{"formula": "WS₂", "sg": "R3m, No. 160", "xc": "LDA", "mean atomic volume [A^3/atom]": 17.2, "lab value": "volume = 17.74 Å³/atom (diffraction)"}
{"formula": "MgCd3Te4", "sg": "P3m1", "xc": "GGA-PBE", "mean atomic volume [A^3/atom]": 35.8}
{"formula": "ordered Zr₀.₅Ti₀.₅N", "sg": "P3m1, No. 156", "xc": "LDA", "heat of formation [eV atom⁻¹]": -2.14}
{"formula": "PbHfO3", "sg": "Pbam", "case": "+1% uniaxial strain along [010]", "xc": "CHGNet 0.3.0 (machine-learned potential)", "E_strained − E_unstrained [meV/atom]": 0.672, "tension-positive uniaxial stress [GPa]": 1.520}
{"formula": "Cd₂CaP₂", "sg": "P3̄m1, No. 164", "case": "+1% isotropic strain within the (0001) plane", "xc": "GGA-PBEsol", "electron effective mass [m₀]": 0.13}
{"formula": "tetragonal PbTiO3", "sg": "P4mm", "case": "+1.5% biaxial strain in the (001) plane", "xc": "PET-OMat-S (machine-learned potential)", "remark": "doubtful: it relaxed to a cell whose proportions differ from the given one's by over 8%", "E_strained − E_unstrained [meV/atom]": 3.095, "average in-plane stress (tensile positive) [GPa]": 2.167}
{"formula": "TiTaAl4", "sg": "Imma", "xc": "MACE-MPA-0 (machine-learned potential)", "VRH shear modulus G [GPa]": 73.69, "Young's modulus (Voigt–Reuss–Hill average) [GPa]": 188.3}
{"formula": "ordered AlAs₀.₅Sb₀.₅", "sg": "R3m, No. 160", "xc": "SevenNet-0 (machine-learned potential)", "mean atomic volume [A^3/atom]": 26.6}
{"formula": "Au₃RbS₂", "sg": "C2/m, No. 12", "case": "-0.75% uniaxial strain parallel to [010]", "xc": "r²SCAN", "electron effective mass [m₀]": 0.38}
{"formula": "PtRhRu₂", "sg": "P3m1, No. 156", "xc": "r²SCAN", "remark": "doubtful: it includes the strain energy of another functional's geometry", "heat of formation [eV atom⁻¹]": 0.04}
{"formula": "ordered Sn₀.₅Ge₀.₅S₀.₅Te₀.₅", "sg": "R3m, No. 160", "case": "-2.4% isotropic strain within the (0001) plane", "xc": "rev-vdW-DF2", "wavenumber of the lowest-lying optical phonon at the Brillouin zone centre (negative if imaginary) [cm^-1]": 61.77}
{"formula": "Ti₂WZrC₄", "sg": "R3̄m, No. 166", "case": "-1.5% isotropic strain within the (0001) plane", "xc": "r²SCAN", "mean atomic volume [A^3/atom]": 10.7}
{"formula": "Al₂CuAg", "sg": "P4mm, No. 99", "case": "+1.5% uniaxial strain parallel to [100]", "xc": "PET-OMat-S (machine-learned potential)", "mean atomic volume [A^3/atom]": 15.4}
{"formula": "FeTlO₃", "sg": "R3̄c, No. 167", "case": "FM", "xc": "GGA-PBE", "net spin moment [μB per atom]": 0.62}
{"formula": "PbCu₂GeSe₄", "sg": "I4̄, No. 82", "xc": "PET-OMat-S (machine-learned potential)", "C11 [GPa]": 57.15, "C12 [GPa]": 41.96, "C13 [GPa]": 42.72, "C33 [GPa]": 60.45, "C44 [GPa]": -12.35}
{"formula": "ordered Hf₀.₅Zr₀.₂₅Ti₀.₂₅S₂", "sg": "P4̄2m, No. 111", "xc": "SevenNet-l3i5 (machine-learned potential)", "remark": "without LO-TO splitting", "highest optical phonon frequency at Γ [cm^-1]": 366}
{"formula": "GeSiO4", "sg": "Pmn21", "case": "+3% shear strain between [001] and [100]", "xc": "GGA-PBEsol", "harmonic mean of the directional hole effective masses [m₀]": 1.255, "E_strained − E_unstrained [meV/atom]": 4.309, "σ_shear [GPa]": 5.328}
{"formula": "Cd₄CBr₄", "sg": "I4/mmm, No. 139", "xc": "r²SCAN", "mean atomic volume [A^3/atom]": 21.9}
{"formula": "Mn5Se8", "sg": "C2/m", "xc": "TPSS", "electronic density of states near the Fermi level (within about 0.4 eV) [states/eV per atom]": 0.621, "spin polarization near E_F [%]": 4.96, "maximum local spin moment [Bohr magnetons]": 2.931}
{"formula": "Bi₂Mo₃Zr₃", "sg": "R32, No. 155", "case": "-1% isotropic strain within the (0001) plane", "xc": "GGA-PBE", "remark": "doubtful", "electronic density of states near the Fermi level (within about 0.2 eV) [states/eV per atom]": 0.615}
{"formula": "MnRhGe", "sg": "P-62m", "xc": "WC", "remark": "doubtful: it includes the strain energy of another functional's geometry", "heat of formation [eV atom⁻¹]": -0.34}
{"formula": "HfZrSnSe6", "sg": "P3m1", "case": "-1% biaxial strain in the (0001) plane", "xc": "PET-OMat-S+D3(BJ) (machine-learned potential)", "mean atomic volume [A^3/atom]": 24.5}
{"formula": "zinc-blende InP", "sg": "F-43m", "xc": "PET-MAD-S 1.6 (machine-learned potential)", "empirically estimated Vickers hardness [GPa]": 4.507, "polycrystalline longitudinal sound velocity [km s⁻¹]": 4.707, "transverse sound velocity v_t of the polycrystalline aggregate [km s⁻¹]": 2.518, "elastic-constant Debye temperature T_D [K]": 283.7, "lab value": "Knoop hardness = 401 kgf/mm² (zincblende), longitudinal speed of sound = 5.13 km/s, transverse speed of sound = 3.08 km/s, Debye temperature = 321 K"}
{"formula": "IrRu₂HfO₈", "sg": "C2/m, No. 12", "case": "-1.2% uniaxial strain parallel to [100]", "xc": "GGA-PBE", "maximum distance from Ir to its first-shell neighbors [Å]": 2.036, "average strain perpendicular to the loading direction [%]": 0.472}
{"formula": "Pt2P", "sg": "Fm-3m", "xc": "GGA-PBEsol", "heat of formation [eV atom⁻¹]": -0.26}
{"formula": "TaHfC₂", "sg": "P4̄m2, No. 115", "case": "-2% isotropic strain within the (100) plane", "xc": "GGA-PBEsol", "calculated E_g [eV]": 0.00}
{"formula": "ordered SnS₀.₂₅Se₀.₇₅", "sg": "Cm, No. 8", "xc": "r2SCAN+rVV10", "remark": "doubtful: the k-mesh, or the interpolation on it, may be too coarse", "mean atomic volume [A^3/atom]": 26.4}
{"formula": "Sc₂BN₃", "sg": "P6₃mc, No. 186", "xc": "PBE+D2", "calculated E_g [eV]": 2.12}
{"formula": "TiSiO₄", "sg": "P321, No. 150", "xc": "GGA-PBE", "harmonic mean of the directional hole effective masses [m₀]": 1.475}
{"formula": "Zr₃SiO₈", "sg": "R3̄m, No. 166", "xc": "SevenNet-0 (machine-learned potential)", "heat of formation [eV atom⁻¹]": -3.04}
{"formula": "Ti₂PbSrO₆", "sg": "P4/mmm, No. 123", "case": "+1% isotropic strain within the (001) plane", "xc": "r²SCAN", "E_strained − E_unstrained [meV/atom]": 2.697, "average in-plane stress (tensile positive) [GPa]": 3.513}
{"formula": "ordered Ti₀.₅Hf₀.₅", "sg": "R3̄m, No. 166", "xc": "GGA-PBE", "remark": "doubtful: it includes the strain energy of another functional's geometry", "ΔE relative to Pmm2 [meV/atom]": 104.9}